First-principles data

Crystal	Space group	System	experiment	Theory	Remark	Result
HfTiIr	No. 74	-	-	DFT (r2SCAN)	-	formation energy -0.86 eV/atom
TiCo2Al2	No. 160	-	-	DFT (PBEsol)	-	magnetic moment 0.23 μB/atom
Ni8N	Fm-3m	-	-	DFT (r2SCAN)	-	magnetic moment 0.38 μB/atom
BeCu2SiSe2S2	No. 6	2:2 superlattice	-	PET-MAD-S 1.6 (machine-learned potential)	-	formation energy -0.56 eV/atom
Y2SeSF2	P2/m	1 + 1 superlattice	-	PET-MAD-S 1.6 (machine-learned potential)	-	bulk modulus 68 GPa
Ta4Pt4SiGe3	Pm	-	-	DFT (r2SCAN)	-	volume 15.8 Å³/atom
Sc4Fe4Si3Ge	No. 6	-	-	HSEsol	-	calculated band gap 0.00 eV
Zn3Ir3Co2	Pmmn	2 + 2 superlattice	-	hybrid DFT (HSE06)	doubtful: the cell isn't fully relaxed	magnetic moment 0.56 μB/atom
CaMnO2	No. 47	3:3 superlattice	-	hybrid DFT (HSE06)	-	magnetic moment 1.25 μB/atom
LaTiGe	No. 129	-	-	r2SCAN+SOC	doubtful	magnetic moment 0.34 μB/atom
LaYMgAl	No. 99	-	-	DFT (r2SCAN)	-	density of states within about 0.4 eV of the Fermi level 0.675 states/eV per atom
V3Mo3RhGa	No. 146	1:1 superlattice	-	LDA (VWN)	-	density of states within about 0.4 eV of the Fermi level 1.110 states/eV per atom
CuF2	P42/mnm	-	-	DFT (PBEsol)	doubtful: it relaxed to a cell whose proportions differ from the given one's by over 8%	magnetic moment 0.33 μB/atom
L12 TiCo3	No. 221	-	-	r2SCAN+rVV10	doubtful	calculated band gap 0.00 eV
Ti2TaMoCu2	No. 11	2:2 superlattice	-	r2SCAN+SOC	-	density of states within about 0.4 eV of the Fermi level 0.701 states/eV per atom
BaSrMgZnN	No. 47	1:1 superlattice	-	DFT (r2SCAN)	-	density 4.226 g/cm³; mean distance to the nearest neighbour 2.625 Å; lattice constant a 4.130 Å; lattice constant b 5.408 Å; lattice constant c 5.783 Å; mean distance from Ba to its 2 nearest neighbours 2.892 Å
Zr2Co	No. 139	-	-	DFT (r2SCAN)	-	density 7.143 g/cm³; mean distance to the nearest neighbour 2.795 Å; lattice constant a 3.223 Å; lattice constant c 10.81 Å; mean distance from Co to its 8 nearest neighbours 2.795 Å
Sc6AsPS4	Pmmm	1 + 1 superlattice	-	DFT (r2SCAN)	-	calculated band gap 0.00 eV
Co2TeSeS2	No. 6	1:1 superlattice	-	DFT (r2SCAN)	doubtful: the cells may be in different spin or electronic states, so their differences needn't come from the stated change	mean distance from Te to its 4 nearest neighbours 2.529 Å
Cr2Ru2Fe2InGa	No. 115	1:1 superlattice	-	DFT (r2SCAN)	doubtful	volume 13.7 Å³/atom
Ca4Cu3Ag3Ga2	R-3m	1 + 1 superlattice	-	hybrid DFT (HSE06)	doubtful: it includes the strain energy of another functional's geometry	formation energy -0.23 eV/atom
Hg2SnGeAs2P2	No. 5	1:1 superlattice	-	DFT (r2SCAN)	-	calculated band gap 0.00 eV
Rb2Al2AsP	No. 10	1:1 superlattice	-	rSCAN	doubtful: it includes the strain energy of another functional's geometry	formation energy -0.57 eV/atom
NpGa2	No. 191	-	-	PBEsol+SOC	-	magnetic moment 1.05 μB/atom
B2 NiMn	Pm-3m	-	-	PBEsol+DMFT	-	largest lasting moment of a d shell in the paramagnet 3.535 μB; largest instantaneous moment of a d shell 3.685 μB
RbAlAsH	No. 160	-	-	DFT (PBEsol)	-	formation energy -0.44 eV/atom
NbMoAs4	No. 13	2:2 superlattice	-	MACE-MPA-0 (machine-learned potential)	-	shear modulus (Hill average) 77.97 GPa; Young's modulus (Hill average) 198.2 GPa; Poisson's ratio (Hill average) 0.271; longitudinal speed of sound in a polycrystal 5.677 km/s; transverse speed of sound in a polycrystal 3.181 km/s; elastic Debye temperature 405.6 K
Zr2CN	No. 123	1:1 superlattice	-	DFT (LDA)	-	calculated band gap 0.00 eV
GdRh3C	No. 221	-	saturation moment per atom 1.402 μB (cubic perovskite, powder, in a saturating field, SQUID magnetometry)	PBEsol+U+SOC	-	magnetic moment 1.39 μB/atom
orthorhombic chromium monoboride	-	-	-	DFT (LDA)	-	density of states within about 0.4 eV of the Fermi level 0.705 states/eV per atom
Co3Ni3Pt2	No. 59	2:2 superlattice	-	DFT (PBEsol)	-	formation energy -0.07 eV/atom
NiSnBiSb	No. 6	1:1 superlattice	-	DFT (r2SCAN)	-	density of states within about 0.4 eV of the Fermi level 0.577 states/eV per atom